Simulation summary

When Cd₂Mg₂O₇Zn₃ (space group R3m) (+2.4% (0001) biaxial strain, out-of-plane dimension fixed) is calculated with DFT (PBE), the strain energy Es is 10.64 meV/atom and the average in-plane stress (σxx + σyy)/2 (tensile > 0) is 5.232 GPa. We ran revTPSS on Al₄Ti₃W₉ (space group C2) (remark: doubtful: it includes the strain energy of another functional's geometry) and found that its ΔHf is -0.1 eV per atom. We ran PET-OMAD-S (machine-learned potential) on Ba2LaTaO6 (space group R-3) (+4.5% biaxial strain in the (0001) plane) and found that its strain energy Es is 41.87 meV/atom and its average in-plane stress (σxx + σyy)/2 (tensile > 0) is 8.686 GPa. When MgZnO2 (space group Cmmm) (+1.6% biaxial strain in the (001) plane, other dimensions held) is calculated with rigid-ion Morse (force field) (remark: without LO-TO splitting), the highest phonon wavenumber at q = 0 (without LO–TO splitting) is 677 cm-1. When CuGaSb₂Te₅ (space group P3m1) (biaxial ε∥ = +1.2%, (0001) plane) is calculated with PBE+D3(BJ), the cell volume per atom is 27 Å³/atom. When N₂NbZr (space group P-6m2) is calculated with DFT (PBE), the unit-cell parameter a is 3.070 Å, the lattice parameter c is 5.572 Å, the density is 7.748 g cm⁻³, the average nearest-neighbour interatomic distance is 2.236 Å, the shortest Zr–neighbor distance in the first coordination shell is 2.292 Å and the distance from Zr to its farthest first-shell neighbor is 2.292 Å. When Ba₂O₆PbSn (space group P4/mmm) (P4/mmm configuration, 67% heteroatomic pairs) is calculated with MACE-MPA-0 (machine-learned potential), the cell volume per atom is 16 Å³/atom. We ran DFT (PBE) on rhombohedral Sb (space group R-3m) (remark: without LO-TO splitting) and found that its highest phonon wavenumber at q = 0 (without LO–TO splitting) is 146 cm-1. Measurements on it find a highest zone-centre phonon of 149.8 cm⁻¹ (A7 (Sb-I), 300 K, Raman spectroscopy). We ran DFT (PBEsol) on cubic BaO₃Ti (ε_[110] = +0.5%, uniaxial) (remark: without LO-TO splitting) and found that its highest phonon wavenumber at q = 0 (without LO–TO splitting) is 467 cm-1. As measured, unstrained BaO3Ti (P4mm) has a highest zone-centre phonon of 515 cm⁻¹ (single crystal, Raman). When zinc-blende AlP is calculated with DFT (LDA), the unit-cell parameter a is 5.434 Å, the density is 2.399 g cm⁻³, the average nearest-neighbour interatomic distance is 2.353 Å, the shortest P–neighbor distance in the first coordination shell is 2.353 Å and the distance from P to its farthest first-shell neighbor is 2.353 Å. When it is measured, a = 5.463 Å and the density is 2.4 g/cm³ (cubic, 300 K). We ran SCAN on rhombohedral KNbO3 (space group R3m) (+1% biaxial strain in the (0001) plane) and found that its electron effective mass m* is 0.91 m0. We ran PET-OMat-S (machine-learned potential) on Co2RuSi6 (space group P-3m1) and found that its bulk modulus is 153 GPa. We ran DFT (PBE) on CdO₆Zn₅ (space group P3m1) and found that its unit-cell parameter a is 3.331 Å, its lattice parameter c is 16.36 Å, its density is 5.652 g cm⁻³ and its average nearest-neighbour interatomic distance is 2.013 Å. We ran DFT (PBE) on BaCaRu2O6 (space group P4/mmm) and found that its density is 6.252 g cm⁻³, its average nearest-neighbour interatomic distance is 2.138 Å, its unit-cell parameter a is 3.987 Å, its lattice parameter c is 7.947 Å and its ⟨dNN⟩ (Ca site, 12-fold coordination) is 2.753 Å. We ran WC on AuO₆ScSn₂ (space group Pmm2) (at a pressure of 2.5 GPa) and found that its theoretical Eg^dir is 0.975 eV. When MgHgTe10 (space group C2/m) (at 4 GPa) is calculated with optB88-vdW, the DOS near EF (about ±0.4 eV) is 0.390 states/eV per atom.